Calculated properties

When Pd6AlSb (Amm2) is calculated with OFR2, the theoretical band gap is 0.0 eV. When cubic Fe4HfPd (F-43m) is calculated with DFT (PBEsol) (remark: without LO-TO splitting), the top optical phonon is 370 cm-1. When monoclinic Ag2S3SnTeZn (Cm) (ordered, space group Cm, 100% unlike pairs) is calculated with r2SCAN meta-GGA, the volume is 25 Å³/atom. We ran r²SCAN+D3(BJ) on trigonal F2O6P2Ti (P-3) (remark: doubtful) and found that its hole mass (harmonic mean over directions) is 4.158 m_e. When A15 W is calculated with r2SCAN meta-GGA, the Poisson's ratio (Hill average) is 0.301, the longitudinal speed of sound in a polycrystal is 5.184 km/s, the transverse speed of sound in a polycrystal is 2.764 km/s and the elastic Debye temperature is 363.9 K. In the lab, W (Im-3m) shows a Poisson's ratio of 0.28 (wire) and a transverse speed of sound of 2.89 km/s (ultrasonic). In the lab, W (Pm-3n) shows a longitudinal speed of sound of 4.907 km/s (film, picosecond ultrasonics). In the lab, W (phase not stated) shows a Debye temperature of 400 K (low temperature limit). When orthorhombic Al3Co3MoNb (Pmm2) is calculated with DFT (PBEsol), the energy of formation is -0.2 eV/atom. We ran HSE06+D3 on trigonal Br3FH2Sc2 (P3m1) and found that its theoretical smallest direct gap is 4.102 eV. When monoclinic MgO8P2Sn (C2/m) (+1% equibiaxial strain in (010), other strain components zero) is calculated with DFT (PBEsol), the mean electron mass is 0.55 m_e. When hexagonal Ge6HfNi6 (P6/mmm) (-0.75% equibiaxial strain in (0001)) is calculated with HSE06 hybrid DFT, the volume is 13 Å³/atom. When monoclinic C (C2/m) is calculated with vdW-DF2, the volume is 7 Å³/atom. Experimentally, C (Fd-3m) has a volume of 5.67 Å³/atom (293 K, diffraction). We ran HSE06 hybrid DFT on rhombohedral CGaHf2 (R3m) (pressurized to 6 GPa) and found that its mean Fermi velocity is 7.565 10⁵ m/s. We ran DFT (PBEsol) on orthorhombic Pb2SSe2Sn (Imm2) and found that its energy of formation is -0.5 eV/atom. When trigonal GeSi5 (P-3m1) (ε_[0001] = -2%, uniaxial) is calculated with r2SCAN meta-GGA, the hole mass (harmonic mean over directions) is 0.213 m_e, the energy relative to the unstrained cell is 5.030 meV/atom and the uniaxial stress, positive in tension is -3.875 GPa. We ran MS-PBEl on CsCl-type SbSc (remark: doubtful) and found that its mean Fermi velocity is 3.252 10⁵ m/s. When tetragonal Ti2VW3 (P4/mmm) is calculated with rVV10, the density of states within about 0.2 eV of the Fermi level is 1.397 states/eV per atom. We ran HSEsol on hexagonal Sb3Te4 (P63/m) and found that its density of states within about 0.4 eV of the Fermi level is 0.434 states/eV per atom. When trigonal CdGaPt4Y2 (P-3m1) is calculated with OFR2, the energy of formation is -1.0 eV/atom. We ran rSCAN on trigonal As4B3Ga3P2 (P3m1) and found that its theoretical band gap is 0.3 eV. We ran r2SCAN meta-GGA on orthorhombic GaInTe2 (I222) (pressurized to 2 GPa) and found that its theoretical band gap is 0.0 eV. When monoclinic Cd4HgO5 (C2/m) (+1.2% equibiaxial strain in (001)) is calculated with r2SCAN meta-GGA, the longest distance from Hg to its first shell of neighbours is 2.480 Å and the strain normal to the (001) plane is -1.340 %. When tetragonal La2Mg2OSb2 (I4/mmm) is calculated with MACE-MPA-0 (machine-learned potential), the energy of formation is -1.4 eV/atom. We ran HSEsol on rhombohedral GaHf6N (R-3) and found that its density of states within about 0.2 eV of the Fermi level is 0.501 states/eV per atom. When Sr2YO3F (P4/nmm) is calculated with DFT (PBEsol), the volume is 17 Å³/atom. When Y3HfN4 (Cmmm) is calculated with PET-OMAD-S (machine-learned potential), the volume is 13 Å³/atom.